Compound & Space group & System & Theory & Remark & Result & measured \\
\hline
FeSe & Cmme & - & HSE03 & - & largest spin moment on one atom 3.053 μB & - \\
Ni4Ca7Ge13 & P4/m, #83 & - & PBE & - & largest spin moment on one atom 0.000 μB & - \\
FeMnBr6 & R3, #146 & (0001) plane strained biaxially by +1.2% & LDA & - & largest spin moment on one atom 3.776 μB & - \\
RbGdHgSe3 & Cmcm & - & PBE+U & - & largest spin moment on one atom 6.870 μB & - \\
ReTi2WS8 & P-6m2, #187 & - & PBE & - & largest spin moment on one atom 0.371 μB & - \\
β-V2Mn2O7 & - & uniaxial [010] strain of -1.2% & vdW-DF & - & largest spin moment on one atom 4.383 μB; energy relative to the unstrained cell 0.437 meV/atom; uniaxial stress, positive in tension -0.888 GPa & unstrained V2Mn2O7 (alpha, triclinic, P-1): ordered moment = 5.19 μB (single crystal, for Mn, 4 K, single-crystal neutron diffraction refinement) \\
rhombohedral NiF3 & R-3c, #167 & - & r2SCAN & - & largest spin moment on one atom 0.957 μB & - \\
Zn3PdCo & P4/mmm, #123 & - & PBE & - & largest spin moment on one atom 0.000 μB & - \\
AlFeBi2O6 & P4/mmm, #123 & - & HSEsol & doubtful & largest spin moment on one atom 0.855 μB & - \\
Cr2VBa3O9 & P63/mmc, #194 & - & PBE+U & - & largest spin moment on one atom 2.670 μB & - \\
Mn3Sr2O5 & C2/m, #12 & - & r2SCAN & - & largest spin moment on one atom 4.370 μB & - \\
ZnCu3Mn2F12 & Cmmm, #65 & - & PBE+U & - & largest spin moment on one atom 4.680 μB & - \\
CoSrSi2O6 & C2/c, #15 & - & PBE+U & - & largest spin moment on one atom 2.750 μB & - \\
corundum V2O3 & - & - & r2SCAN & - & largest spin moment on one atom 1.209 μB & ordered moment = 1.2 μB (for V) \\
rutile-type VF2 & - & - & PBEsol & - & largest spin moment on one atom 2.591 μB & - \\
Fe4YGd3O12 & Pm, #6 & - & PBE+U & - & largest spin moment on one atom 6.840 μB & - \\